Computed values

- AgInSe2 (silver indium selenide) [Pna21], (100) slab, 14.6 Å thick film: HISS calculated smallest direct gap 1.808 eV; vs experimental value: bulk AgInSe2 (chalcopyrite, I-42d): band gap = 1.24 eV (direct)
- ordered PbS0.75Se0.25 [P21/m]: HSE calculated band gap 0.83 eV
- BaIr2In5 [Immm], (100) surface, 6.5 Å film: r²SCAN density of states within about 0.2 eV of the Fermi level 0.499 states/eV per atom
- Fe7InN2 [Fm-3m], Ga substituting for In, 1 in 4: SOGGA density of states within about 0.4 eV of the Fermi level 1.082 states/eV per atom, spin polarisation near the Fermi level -48.54 %, net spin moment of the cell 60.48 μB, largest spin moment on one atom 2.991 μB
- MgSc2Co [P4/mmm], Hf_Sc defect, on 1 of 16 sublattice sites: r2SCAN+rVV10 (remark: doubtful: the average over energy may be far from the value at the Fermi level itself, and can even change the other way) density of states within about 0.4 eV of the Fermi level 0.460 states/eV per atom, spin polarisation near the Fermi level 32.52 %
- MnPdGa2(110) surface [P4/mmm], 7.9 Å thick film: DFT-LDA density of states within about 0.2 eV of the Fermi level 0.580 states/eV per atom, spin polarisation near the Fermi level -13.91 %, largest spin moment on one atom 2.912 μB
- Ca3Pt4Ga2(010) surface [C2/m], 6.4 Å thick film: GGA-PBEsol (remark: doubtful) density of states within about 0.2 eV of the Fermi level 0.447 states/eV per atom
- Ti5Ta3N4 [P4mm], Cl substituting for N (site 4 of 4), 1 in 16: r²SCAN density of states within about 0.4 eV of the Fermi level 0.668 states/eV per atom
- 1T'-tungsten ditelluride [P21/m], 2D sheet, number of layers: 3: rVV10 work function 4.63 eV; vs experimental value: WTe2 (Pmn21): work function = 4.9 eV ((001) face, laser ARPES)
- TlAt (thallium astatide) [Fm-3m]: HSE lattice constant a 7.210 Å, density 7.344 g/cm³, mean distance to the nearest neighbour 3.605 Å, shortest distance between two atoms 3.605 Å
- Ti2Ni3Si4(110) surface [Cmce], 4.7 Å thick film: r²SCAN mean distance to the nearest neighbour 2.316 Å, distance between the film's outermost nuclei 3.716 Å, shortest distance between two atoms 2.197 Å
- KNa2P(010) surface [Pmmn], 12.8 Å thick film: GGA-PBEsol surface energy 0.32 J/m2